Simulation summary

crystal, symmetry, case, functional, bulk modulus B [GPa], experiment
intermetallic TiMnFe4, P-6m2, -, MACE-MPA-0 (machine-learned potential), 118, -
LiBiO3 (lithium bismuthate), R-3c, -, SevenNet-0 (machine-learned potential), 98, -
Nb3Mo3PtAl, Pmm2, -, PET-OMat-S (machine-learned potential), 193, -
intermetallic AuAgCd2, Fm-3m, lattice parameters set to AuAgZn2 values, DFT-PBEsol, 271, -
intermetallic TiCoCu2, P4mm, -, DFT-PBEsol, 175, -
ordered Mg0.5Cd0.5In2O4, F-43m, -, SevenNet-l3i5 (machine-learned potential), 134, -
ordered Sr0.5Ca0.5VO3, P4/mmm, -, SevenNet-0 (machine-learned potential), 146, -
YN (yttrium nitride), Fm-3m, lattice parameters set to ScN values, PET-OMat-S (machine-learned potential), 379, -
B2NP, P-4m2, -, DFT-PBE, 221, -
SnSiO4, P21, -, MACE-MPA-0 (machine-learned potential), 31, -
YB2, P6/mmm, on the lattice of ScB2, PET-OMAD-S (machine-learned potential), 272, -
diamond cubic tin, -, -, DFT-PBE, 34, bulk modulus 43 GPa (diamond cubic (alpha))
titanium ruthenium oxide TiRu3O8, C2/m, -, GFN1-xTB (tight binding), 157, -
WTeO6, P21, -, PET-OMat-S (machine-learned potential), 123, -
yttrium scandium aluminum nitride YSc2Al2N5, R-3m, -, MACE-MPA-0 (machine-learned potential), 203, -
intermetallic CuAl3, P4/mmm, -, EAM (force field), 150, -